First-principles data

ordered ZrW0.5Mo1.5 (space group R-3m, No. 166) by rev-vdW-DF2 => DOS within ~0.2 eV of EF 0.537 states/eV per atom
InGa5B2Sb8 (space group R3m, No. 160), uniaxially strained by -1% along [11-20] by HSE => atomic volume 26.7 Å³ per atom
Cs2KIn2I5 (space group C2/m, No. 12) by rev-vdW-DF2 (remark: doubtful: it includes the strain energy of another functional's geometry) => ΔEf -1.33 eV/atom
CaZrN2 (space group P4/nmm, No. 129) by HSE => computed minimum direct energy gap 2.557 eV
Rb2AgSb (space group Cmcm, No. 63) by GGA-PBEsol (remark: doubtful) => average ε∞ 7.042, n∞ (orientational average) 2.654
Cs3RbSr2Ca2As4 (space group Fmm2) by HSE (remark: doubtful: it includes the strain energy of another functional's geometry) => enthalpy of mixing ΔH_mix from the P-4m2 end members Rb2SrCaAs2 and Cs2SrCaAs2 1.412 meV atom⁻¹
CdSe (space group P42/mnm, No. 136) by HSE12 => atomic volume 30.3 Å³ per atom; vs observed: CdSe (P63mc): volume = 28.05 Å³/atom (diffraction)
Na2SrGeCl6 (space group R3, No. 146), lattice fixed to that of Ag2SrGeCl6 by GGA-PBEsol (remark: without LO-TO splitting) => highest Γ-point phonon frequency 241 cm^-1